First-principles data

Within PBE+D3(BJ), ice VIII (H2O) (space group #141) ((001) biaxial strain, ε = +1%) is found to have a volume of 6.3 Å3/atom. When unstrained H2O (I41/amd) is measured, the volume is 6.20 Å³/atom (diffraction). tetragonal FeCo2Mn2 (space group #139) was studied in MACE-MPA-0 (machine-learned potential), where its volume equals 10.9 Å3/atom. Within MACE-MPA-0 (machine-learned potential), rhombohedral PbSnO3 (space group #155) is found to have a volume of 15.4 Å3/atom. Experimentally, PbSnO3 (Fd-3m) has a volume of 15.39 Å³/atom (diffraction). Within PBE+D3(BJ), orthorhombic WMo2ReS8 (space group #25) (-0.75% strain applied along the [001] axis) is found to have a volume of 17.1 Å3/atom. monoclinic In6Se5S (space group #8) was studied in PBE+D3(BJ), where its volume equals 28.8 Å3/atom. Within LDA, SnPbSSe (space group R3m) is found to have a volume of 25.0 Å3/atom. Within MEAM (force field), hcp Fe (space group P63/mmc) is found to have a volume of 11.4 Å3/atom. Measurements on Fe (Im-3m) find a volume of 11.78 Å³/atom (298 K, diffraction). Within PBE, scheelite LaNbO4 ((001) biaxial strain, ε = +1.5%) is found to have a volume of 14.6 Å3/atom. Experimentally, unstrained LaNbO4 (C2/c) has a volume of 13.95 Å³/atom (diffraction).